revPBE+D3 gives BeI₂ (beryllium diiodide) [I4₁/acd, no. 142] an a of 11.718 Å and a lattice parameter c of 21.589 Å. Experimentally, BeI2 (I41/acd) has a = 12.19, c = 21.325 Å (diffraction).

optB86b-vdW gives cubic mercury(II) telluride [F-43m, no. 216] an a of 6.579 Å. In experiments on it, a = 6.453 Å.

LAK predicts that tetragonal pentavanadium trisilicide has an a of 9.459 Å and a lattice parameter c of 4.750 Å. In experiments on it, a = 9.428, c = 4.756 Å (tetragonal, W5Si3 type, high-temperature phase).

MS2 gives CsCl-type TiCo an a of 2.984 Å. As measured, TiCo (Pm-3m) has a = 2.991 Å.

HSEsol gives SrGa₂O₄ (strontium gallate) [P2₁/c, no. 14] an a of 8.318 Å, a lattice parameter b of 8.922 Å, a lattice parameter c of 10.612 Å and a crystallographic angle β of 94.11 °.

r2SCAN+D4 gives Cs₂AgVS₄ [Fddd, no. 70] an a of 5.828 Å, a lattice parameter b of 14.034 Å and a lattice parameter c of 24.207 Å. When it is measured, a = 5.846, b = 13.943, c = 24.241 Å (diffraction, on the paper's own axes).

rVV10 predicts that BaZnF₄ (barium zinc fluoride) [Cmc2₁, no. 36] has an a of 4.259 Å, a lattice parameter b of 14.585 Å and a lattice parameter c of 5.872 Å. Experimentally, it has a = 4.191, b = 14.528, c = 5.837 Å (100 K, diffraction, on the paper's own axes).

DFT-PBE predicts that Sn₂P₂S₆ (tin hexathiohypodiphosphate) [Pc, no. 7] has an a of 6.667 Å, a lattice parameter b of 7.701 Å and a crystallographic angle β of 123.91 °. Experiment gives Sn2P2S6 (Pc) a = 6.523 Å (293 K, X-ray powder diffraction, on the paper's own axes).

PBE+D3 predicts that K₄Ge(P₂S₆)₂ [C2/c, no. 15] has an a of 11.892 Å, a lattice parameter b of 7.727 Å, a lattice parameter c of 23.140 Å and a crystallographic angle β of 99.58 °.

DFT-PBE predicts that RuIn₃ [P4₂/mnm, no. 136] has an a of 7.088 Å and a lattice parameter c of 7.363 Å. Experimentally, it has a = 6.995, c = 7.236 Å (powder X-ray diffraction).

r2SCAN+rVV10 predicts that Ca₃Fe₂Si₃O₁₂ [Ia-3d, no. 230] has an a of 12.030 Å. In the lab, it shows a = 12.048 Å (andradite).

optB88-vdW gives rock-salt thorium nitride [Fm-3m, no. 225] an a of 5.179 Å. Experiment gives it a = 5.144 Å (diffraction).

PBE0 predicts that pyrite-type OsS2 [Pa-3] has an a of 5.606 Å. Experiment gives OsS2 (Pa-3) a = 5.62 Å (erlichmanite (pyrite type), synthetic).

LAK predicts that Ni2P [P-62m] has an a of 5.868 Å and a lattice parameter c of 3.395 Å. In the lab, it shows a = 5.85, c = 3.37 Å (Fe2P type).

DFT (r2SCAN) predicts that wakefieldite (yttrium vanadate) has an a of 7.130 Å and a lattice parameter c of 6.286 Å. As measured, YVO4 (I41/amd) has a = 7.12, c = 6.29 Å (zircon).

DFT (LDA) gives BaAl₄Se₇ [Pc, no. 7] an a of 7.547 Å, a lattice parameter b of 6.422 Å, a lattice parameter c of 14.439 Å and a crystallographic angle β of 121.33 °.

LAK predicts that B2 LaAg has an a of 3.927 Å. In experiments on LaAg (Pm-3m), a = 3.814 Å (CsCl type, polycrystal, 298 K, X-ray diffraction).

r2SCAN0 predicts that SbF₃ (Swarts reagent) [Ama2, no. 40] has an a of 7.187 Å, a lattice parameter b of 7.454 Å and a lattice parameter c of 4.908 Å. As measured, it has a = 7.26, b = 7.46, c = 4.95 Å (single crystal, single-crystal diffraction, on the paper's own axes).

HSE06+D3 predicts that FePS3 [C2/m] (remark: D3 may have made this false) has an a of 5.874 Å, a lattice parameter b of 10.192 Å, a lattice parameter c of 6.553 Å and a crystallographic angle β of 107.36 °. In experiments on it, a = 5.947, b = 10.3, c = 6.722 Å (monoclinic C2/m layered, diffraction, on the paper's own axes).

RPBE gives Tl (elemental thallium) [P6₃/mmc, no. 194] an a of 3.683 Å and a lattice parameter c of 5.734 Å. In the lab, it shows a = 3.46 Å (hex).

HSE06+D3 gives kagome Fe3Sn2 [R-3m] an a of 5.307 Å and a lattice parameter c of 20.109 Å. As measured, it has a = 5.344, c = 19.845 Å (rhombohedral).

r2SCAN+rVV10 predicts that sillenite-type Bi₁₂GeO₂₀ has an a of 10.113 Å. When Bi12GeO20 (I23) is measured, a = 10.146 Å (diffraction).

DFT-PBEsol predicts that BiPS₄ (bismuth tetrathiophosphate) [Ibca, no. 73] has an a of 10.864 Å, a lattice parameter b of 10.686 Å and a lattice parameter c of 19.181 Å. As measured, it has a = 10.601, b = 11.112, c = 19.661 Å (diffraction, on the paper's own axes).

BEEF-vdW gives C15 HfCo₂ an a of 6.923 Å. Experimentally, HfCo2 (Fd-3m) has a = 6.918 Å (C15 Cu2Mg type).